Q: What does PBE give for hexagonal Sm2NiAsP [P63/mmc, no. 194]?
A: The energy of formation is -1.27 eV per atom.

Q: What does PET-OMAD-S (machine-learned potential) give for quartz (SiO2) [P3221, no. 154] (-1.5% uniaxial strain along [1-100])?
A: The energy relative to the unstrained cell is 0.634 meV/atom and the uniaxial stress, positive in tension is -1.023 GPa.

Q: What does PBE give for tetragonal Mn2CuAgIn8 [P422, no. 89]?
A: The volume is 21.3 Å³ per atom.

In the lab, HgTe (F-43m) at ambient pressure shows a volume of 33.50 Å³/atom (diffraction).
Task: estimate the PET-MAD-S 1.6 (machine-learned potential) result for wurtzite HgTe [P63mc] (at 0.5 GPa).
Answer: volume 35.2 Å³ per atom

Task: estimate the PBEsol result for Cu3NbTe2S2 [Cmm2].
Answer: energy of formation -0.44 eV per atom

Experiment gives Y2O3 (Ia-3) a band gap of 5.6 eV (approximate value).
Q: What does PBEsol give for rhombohedral Y2O3 [R-3c, no. 167]?
A: The calculated smallest direct gap is 4.580 eV.

Q: What does LAK give for rhombohedral PbSnSSe [R3m, no. 160] (-0.8% biaxial strain in the (0001) plane) (remark: doubtful: it relaxed to a cell whose proportions differ from the given one's by over 8%)?
A: The energy relative to the unstrained cell is 0.714 meV/atom and the mean in-plane stress, positive in tension is -0.475 GPa.

Task: estimate the SevenNet-0 (machine-learned potential) result for rhombohedral Zn2HfSnO6 [R3, no. 146].
Answer: energy of formation -2.11 eV per atom

Task: estimate the MACE-MPA-0+D3(BJ) (machine-learned potential) result for alpha-BeI2 [Ibam, no. 72] (+1.6% uniaxial strain along [001], other dimensions held) (remark: doubtful: a control may not isolate what it is meant to, or may not be quite as described).
Answer: energy relative to the unstrained cell 0.910 meV/atom and uniaxial stress, positive in tension 0.549 GPa

Task: estimate the PBE result for SrCaNb2O6 [P4/mmm].
Answer: lattice constant a 4.042 Å, lattice constant c 8.083 Å, density 5.149 g/cm³ and mean distance to the nearest neighbour 2.182 Å

Q: What does MS2 give for monoclinic InGaP2 [Cm, no. 8] (remark: doubtful: it includes the strain energy of another functional's geometry)?
A: The energy of formation is -0.30 eV per atom.

Q: What does vdW-DF-C09 give for L12 TaIr3 (+0.75% biaxial strain in the (001) plane)?
A: The density of states within about 0.2 eV of the Fermi level is 0.372 states/eV per atom, the mean Fermi velocity is 6.079 10⁵ m/s, the energy relative to the unstrained cell is 2.966 meV/atom and the mean in-plane stress, positive in tension is 4.272 GPa.

Task: estimate the PBE+D3 result for trigonal GaAlN2 [P3m1, no. 156] (+2% biaxial strain in the (0001) plane, other dimensions held).
Answer: calculated band gap 2.48 eV

Q: What does LDA give for monoclinic W3MoS2Te6 [Pm, no. 6] (-3.6% uniaxial strain along [100])?
A: The density of states within about 0.4 eV of the Fermi level is 0.265 states/eV per atom.

Task: estimate the PBEsol result for rhombohedral RuCo2Ni2Si10 [R3m, no. 160].
Answer: lattice constant a 3.781 Å, lattice constant c 47.62 Å, density 5.215 g/cm³, mean distance to the nearest neighbour 2.300 Å, shortest distance from Ni to its first shell of neighbours 2.304 Å and longest distance from Ni to its first shell of neighbours 2.392 Å

Task: estimate the revPBE result for a sheet of GeSb2Te4 (remark: doubtful).
Answer: electron affinity 4.80 eV

Task: estimate the PBE result for a 2D sheet of Mo2SSe3 (+3% uniaxial strain along a shortest lattice vector) (remark: doubtful).
Answer: ionization potential 5.34 eV

Q: What does PBEsol give for HfTiGe2Si2 [F222]?
A: The density of states within about 0.2 eV of the Fermi level is 0.347 states/eV per atom.

Q: What does rev-vdW-DF2 give for orthorhombic SnGeO4 [Cmmm, no. 65] (at 7.5 GPa) (remark: without LO-TO splitting)?
A: The top optical phonon is 774 cm⁻¹.

Measurements on IrTe2 (C2) find a volume of 23.77 Å³/atom (100 K, diffraction).
Task: estimate the PBE+D3(BJ) result for trigonal IrTe2 [P-3m1, no. 164].
Answer: volume 23.7 Å³ per atom

Q: What does PET-MAD-S 1.6 (machine-learned potential) give for cubic RuCuAl [F-43m, no. 216] (+3% biaxial strain in the (111) plane)?
A: The energy relative to the unstrained cell is 7.751 meV/atom and the mean in-plane stress, positive in tension is 3.847 GPa.

Q: What does MACE-MPA-0 (machine-learned potential) give for TaSi [P63/mmc] (at 3 GPa)?
A: The lowest optical phonon at the zone centre (negative if imaginary) is 11.07 cm⁻¹.

Task: estimate the PET-OMat-S+D3(BJ) (machine-learned potential) result for trigonal In3GaSe4 [P3m1, no. 156].
Answer: lowest optical phonon at the zone centre (negative if imaginary) 17.94 cm⁻¹

In experiments on Au (Fm-3m), the bulk modulus is 171.7 GPa (298 K, adiabatic, from single-crystal constants).
Q: What does PBE give for Au [Fm-3m]?
A: The bulk modulus is 146 GPa.

Q: What does PBE give for hexagonal Ru4SiGe [P-6m2, no. 187]?
A: The density is 10.09 g/cm³, the mean distance to the nearest neighbour is 2.507 Å, the lattice constant a is 4.255 Å, the lattice constant c is 5.299 Å and the mean distance from the Ru site to its first shell of neighbours is 2.728 Å.

Q: What does LDA give for Li2TaSbO6 [R3] (+1% biaxial strain in the (0001) plane)?
A: The volume is 10.3 Å³ per atom.

Task: estimate the PBE result for monoclinic Zr4Ti2NbMoSi8 [Cm, no. 8] (-0.8% uniaxial strain along [010]).
Answer: density of states within about 0.4 eV of the Fermi level 0.486 states/eV per atom, energy relative to the unstrained cell 0.629 meV/atom and uniaxial stress, positive in tension -1.464 GPa

Task: estimate the PBEsol result for trigonal ScLuO3 [P3m1, no. 156] (+2.4% biaxial strain in the (0001) plane).
Answer: volume 11.8 Å³ per atom

Task: estimate the LDA result for orthorhombic TaNbW2S8 [Cmmm, no. 65] (+4.5% shear strain between [001] and [100]).
Answer: mean distance to the nearest neighbour 2.358 Å, shortest distance from W to its first shell of neighbours 2.292 Å and longest distance from W to its first shell of neighbours 2.439 Å

Task: estimate the rSCAN result for rhombohedral ScInGa2O6 [R3, no. 146] (on the lattice of ScAl2InO6).
Answer: calculated smallest direct gap 4.250 eV

Q: What does PBE give for tetragonal BiAlN2 [P4/mmm, no. 123]?
A: The volume is 13.6 Å³ per atom.

In experiments on unstrained CsI (Pm-3m), the volume is 47.62 Å³/atom (diffraction).
Q: What does LAK give for NaCl-type CsI (+1.5% biaxial strain in the (001) plane)?
A: The volume is 60.0 Å³ per atom.